Within PBEsol, Al1 Co1 Cu1 (F-43m, no. 216) is found to have a cell volume per atom of 13.7 Å³/atom. Within PBE+D3(BJ), a sheet of As1 I1 Rh1 (P3m1, no. 156) (N = 2 layers) is found to have a cleavage energy of 0.83 J m⁻². Within PET-OMat-S (machine-learned potential), the (001) surface of cadmium dichloride (CdCl2) (Pnnm, no. 58) (7.8 Å thick) is found to have a surface energy of 0.13 J m⁻². Within PBE0@PBE, the (010) surface of wurtzite-derived magnesium germanium nitride (6.6 Å thick) is found to have a calculated energy gap of 4.00 eV. Measurements on MgGeN2 (Pna21) find a band gap of 4.28 eV (film, optical transmittance). Within HSE06@PBE, the (100) surface of disilver selenide (Ag2Se) (Cmcm, no. 63) (6.8 Å thick) is found to have a calculated energy gap of 1.85 eV. When bulk Ag2Se (P212121) is measured, the band gap is 0.15 eV. Within MACE-MPA-0 (machine-learned potential), the (100) surface of ordered PbS0.4Se0.6 (I4/mmm, no. 139) (4.3 Å thick) is found to have a surface energy of 0.16 J m⁻². Within PBE, Cu substituting for Hg in Cd2HgZnSe4 (P1) (1 in 4) is found to have an a of 4.253 Å, a length of lattice vector b of 7.423 Å, a unit-cell edge length c of 7.412 Å, an avg. dopant–NN distance (4 neighbors) of 2.461 Å and a ΔV_atom/V_atom of -2.362 %. Cr substituting for V in rutile VO2 (P42/mnm) (1 in 8) was studied in PBEsol, where its a equals 4.526 Å, its unit-cell edge length c equals 2.812 Å, its avg. dopant–NN distance (6 neighbors) equals 1.923 Å and its ΔV_atom/V_atom equals -0.278 %. Within LAK, the point defect Au_Co in Co4 Nb1 Ti1 (F-43m, no. 216) (1/16 substitution) is found to have a N(E) within ~0.4 eV of EF of 1.197 states/eV per atom. cubic disodium molybdate was studied in LAK, where its E_form equals -2.37 eV/atom. In the lab, it shows a formation enthalpy of -1466 kJ/mol (298 K). A (001) film of PbSe (about 9 Å thick) was studied in PBEsol, where its calculated energy gap equals 0.74 eV. Ag1 Al1 Co1 (P3m1, no. 156) was studied in MACE-MPA-0 (machine-learned potential), where its lowest zone-center optical phonon frequency (negative if imaginary) equals 71.40 cm^-1. The (110) surface of ZrSiO4 (I41/amd) (7.0 Å film) was studied in PBE, where its electron affinity χ equals 3.57 eV. Within PBE+D3(BJ), a sheet of 3R-niobium(IV) sulfide (N = 4 layers) is found to have a mean distance to the closest neighbouring atom of 2.467 Å, a thickness excluding van der Waals radii of 20.92 Å and an average spacing between neighboring layers of 5.925 Å. The (100) surface of Ge1 Pd1 Pt1 Si1 (Pmn21, no. 31) (5.4 Å thick) was studied in PBEsol, where its WF equals 4.70 eV. ordered Sr0.5Ca0.5F2 (P4/mmm, no. 123) was studied in SevenNet-0 (machine-learned potential), where its G_VRH equals 32.60 GPa, its polycrystalline Young's modulus (Hill) equals 84.82 GPa, its elastic constant C11 equals 112.0 GPa, its elastic constant C12 equals 56.14 GPa, its elastic constant C13 equals 42.11 GPa and its elastic constant C33 equals 135.4 GPa.